First-principles data

Crystal  Space group  System  Functional  Remark  Result  observed
tetragonal tin carbide (SnC)  No. 136  -  LDA (VWN)  -  calculated smallest direct gap 1.023 eV  -
trigonal InSiS3  No. 162  -  BEEF-vdW  -  average electron effective mass 0.25 m₀  -
orthorhombic Ag2GeSeTe2  No. 36  -  DFT (PBEsol)  -  heat of formation -0.05 eV atom⁻¹  -
orthorhombic Ca2NiAuIn4  No. 38  -  MACE-MPA-0 (machine-learned potential)  -  softest optical mode frequency at q = 0 (negative if unstable) 57.69 cm⁻¹  -
KBr3  P-1  -  DFT (LDA)  -  V/N 33.2 Å3/atom  -
tetragonal Hg2SnGeAs4  No. 82  -  DFT (r2SCAN)  -  ρ_calc 6.874 g/cc; mean nearest-neighbor separation 2.528 angstrom; a 6.059 angstrom; c-axis length 11.74 angstrom; average distance from As to its 4 nearest neighbors 2.599 angstrom  -
triclinic PbCuAgGeS3Se  No. 1  -  PET-OMat-S (machine-learned potential)  -  heat of formation -0.31 eV atom⁻¹  -
rhombohedral InHBrI  No. 160  -  r²SCAN+D3(BJ)  doubtful: it relaxed to a cell whose proportions differ from the given one's by over 8%; without LO-TO splitting  highest-frequency Γ mode without LO–TO splitting 905 cm⁻¹  -
InSnSb  P3m1  -0.75% uniaxial strain along [0001]  DFT (r2SCAN)  -  V/N 29.5 Å3/atom  -
TiVSi  P4/nmm  +1% uniaxial strain along [100]  HSEsol  -  density of electronic states g(E) within roughly 0.2 eV on either side of the Fermi level 0.400 states/eV per atom; total energy per atom referenced to zero strain -0.616 meV per atom; longitudinal stress in uniaxial tension (+) or compression (−) -1.272 GPa  -
monoclinic dicalcium silicate (Ca2SiO4)  No. 11  -  r²SCAN+D3(BJ)-ATM  without LO-TO splitting  highest-frequency Γ mode without LO–TO splitting 981 cm⁻¹  -
Al2BAs3  P3m1  -  PET-OMat-S (machine-learned potential)  -  isotropic average of the lattice thermal conductivity tensor at 300 K 28.64 W/(m K); phonon thermal conductivity κph in the plane normal to c at 300 K 30.34 W/(m K); κL,c(300 K) 25.26 W/(m K); κl,avg (300 K, no isotope scattering) 28.78 W/(m K)  -
tetragonal Al2SiSe  No. 122  -  DFT (r2SCAN)  -  heat of formation -0.37 eV atom⁻¹  -
NaCl-type aluminum arsenide  -  -  MACE-MPA-0 (machine-learned potential)  -  V/N 18.4 Å3/atom  AlAs (F-43m): volume = 22.67 Å³/atom (diffraction)
Na2LaBiTeS3  Pm  -0.5% uniaxial strain along [001]  DFT (r2SCAN)  -  total energy per atom referenced to zero strain 0.120 meV per atom; longitudinal stress in uniaxial tension (+) or compression (−) -0.287 GPa  -
Zn3Cd2HgTe6  P3m1  -  DFT (PBEsol)  -  heat of formation -0.33 eV atom⁻¹  -
CaCu2Si2N  Fmmm  -  DFT (PBEsol)  -  V/N 14.5 Å3/atom  -
tetragonal Ta2Nb2GeSi  No. 99  keeping the Ta2Zr2GeSi lattice  mBEEF  -  density of electronic states g(E) within roughly 0.2 eV on either side of the Fermi level 0.516 states/eV per atom  -
cubic K2HfTeO6  No. 225  +2.4% [001] uniaxial strain  r²SCAN+D3(BJ)  -  softest optical mode frequency at q = 0 (negative if unstable) 126.5 cm⁻¹; average high-frequency dielectric constant 3.866; orientationally averaged refractive index in the long-wavelength limit 1.966; extraordinary minus ordinary refractive index 0.009  -
TaMoIrPt  Pmmm  -  MS-PBEl  -  density of electronic states g(E) within roughly 0.2 eV on either side of the Fermi level 0.464 states/eV per atom; Fermi velocity averaged over the Fermi surface 6.660 10⁵ m/s  -
cubic silver (Ag)  No. 225  -2% [110] uniaxial strain  DFT (PBEsol)  -  EPC constant λ 0.122; electronic mean free path at T = 300 K 53.72 nm  unstrained Ag (Fm-3m): electron–phonon coupling constant = 0.1 (point-contact (transport-like) lambda, free-electron model, point-contact spectroscopy)
HfTi2O  Cmmm  -  MACE-MPA-0 (machine-learned potential)  -  heat of formation -1.50 eV atom⁻¹  -
tetragonal aluminum phosphide (AlP)  No. 136  -1.5% [001] uniaxial strain  GW (G0W0 from r²SCAN)  -  calculated smallest direct gap 3.151 eV  unstrained AlP (phase not stated): smallest direct gap = 3.62 eV (77 K)
SrAg2S2  P-3m1  -  RPA@r²SCAN  -  heat of formation -1.10 eV atom⁻¹  -
rhombohedral SrPdH6  No. 166  -  OFR2  -  V/N 10.0 Å3/atom  -
rhombohedral Y2SiS  No. 166  -  PET-OMAD-S (machine-learned potential)  -  heat of formation -1.47 eV atom⁻¹  -
monoclinic BaW2S6  No. 12  -  DFT (PBEsol)  -  calculated energy band gap 0.56 eV  -
CdGeIn4O8  R3m  -  HISS  -  calculated energy band gap 1.36 eV  -
YMnFeGe2  I-4m2  -  hybrid DFT (HSE06)  -  magnetization M 1.35 μB/atom  -
orthorhombic Na2CdCl4  No. 65  keeping the Na2MgCl4 lattice  DFT (r2SCAN)  -  mean nearest-neighbor separation 2.672 angstrom; mean Cd-site bond distance (CN = 6) 2.638 angstrom  -
YNaO2  R-3m  on the lattice of YCuO2  r²SCAN+D3(BJ)-ATM  without LO-TO splitting  highest-frequency Γ mode without LO–TO splitting 769 cm⁻¹  -
tetragonal Pd2CuAl3  No. 123  -  DFT (PBEsol)  without LO-TO splitting  highest-frequency Γ mode without LO–TO splitting 328 cm⁻¹  -